MnMoAs2Cl2 (space group Cm) (biaxial ε∥ = +1.6%, (001) plane) was studied in rev-vdW-DF2, where its density of states within about 0.2 eV of the Fermi level equals 0.536 states/eV per atom, its spin polarisation near the Fermi level equals -10.72 %, its largest spin moment on one atom equals 2.412 μB, its energy relative to the unstrained cell equals 3.045 meV/atom and its mean in-plane stress, positive in tension equals 1.571 GPa.
Within GW (G0W0@PBEsol), Cu2ScGaO4 (space group P-3m1) is found to have a computed smallest direct gap of 2.563 eV.
Within PET-OMat-S (machine-learned potential), LaHg2 (space group P6/mmm) (-2% biaxial strain in the (0001) plane) is found to have a lowest optical phonon at the zone centre (negative if imaginary) of 33.05 cm⁻¹.
Within r2SCAN, Sr2NbTiO6 (space group P4/mmm) is found to have a density of 5.429 g/cm³, a mean distance to the nearest neighbour of 2.150 Å, a lattice constant a of 5.621 Å, a lattice constant c of 3.989 Å and a mean distance from the Ti site to its 6 nearest neighbours of 1.985 Å.
Within PBEsol, AuCo2Sn (space group P-6m2) (NM calculation) is found to have a volume of 15.9 Å³ per atom.
Within HSE06, ScGaAl2N4 (space group Pm) (biaxial ε∥ = +0.8%, (001) plane) is found to have a computed band gap of 4.29 eV.
Experimentally, KBe2BO3F2 (R32) at ambient pressure has an optical gap of 8.43 eV (UV absorption edge). KBe2BO3F2 (space group R32) (at p = 10 GPa) was studied in GW (G0W0@PBE), where its computed band gap equals 11.31 eV.
PtCoNi6 (space group P4/mmm) was studied in PBE (remark: doubtful: it includes the strain energy of another functional's geometry), where its energy of formation equals -0.01 eV per atom.